Simulation summary

According to PET-OMat-S (machine-learned potential), Na₂Ga₂OSe₃ in No. 5 has a volume per atom of 23.3 Å³/atom.
At the DFT-HSE06 level, Lu₃C₂ in No. 164 shows a volume per atom of 19.6 Å³/atom.
At the DFT-PBEsol level, Cs2Sr2PBi in P4mm shows a volume per atom of 42.7 Å³/atom.
According to MACE-MPA-0 (machine-learned potential), SrCaCdAsSb in No. 36 (-2% [100] uniaxial strain) has a volume per atom of 29.3 Å³/atom.
According to MACE-MPA-0+D3(BJ) (machine-learned potential), IBrCl₂ in No. 2 (P = 2 GPa) has a volume per atom of 28.3 Å³/atom.
At the HISS+SOC level, In₄As₂NP in No. 8 (+3% [001] uniaxial strain) shows a volume per atom of 23.8 Å³/atom.
At the DFT-PBEsol level, BeHg2Zn2Se5 in I-4m2 (-2.4% uniaxial strain along [100]) shows a volume per atom of 23.3 Å³/atom.
At the rSCAN level, wurtzite CdO in No. 186 shows a volume per atom of 16.4 Å³/atom. In experiments on CdO (Fm-3m), the volume is 12.94 Å³/atom (diffraction).